In experiments on PbSe (Fm-3m), the volume is 28.71 Å³/atom (diffraction). With HSE12s, we obtain for PbSe [P63/mmc] a V/N of 29 Å³/atom.
Calculations on a (10-11) slab of Pt-Ag compound Pt2Ag [P-3m1] (13.6 Å film) with r2SCAN+SOC yield an E_vac − EF of 5.1 eV.
With r2SCAN, we obtain for Pt_Pd in strontium palladium nickel arsenide (Sr2PdNiAs4) [Pm] (1 in 4) a lattice constant a of 4.486 angstrom, a b lattice parameter of 4.511 angstrom, a c of 8.639 angstrom, a mean distance between the dopant and its 5 nearest neighbours of 2.515 angstrom and a volume change per atom of 0.084 %.
Calculations on neutral Cd_Te (site 7 of 7) in cadmium zinc telluride (Cd6ZnTe7) [R3m] (42-atom cell) with HSE06 yield a calculated widest DOS gap near the Fermi level EF of 1.247 eV and a calculated energy gap between occupied and unoccupied states of 0.028 eV.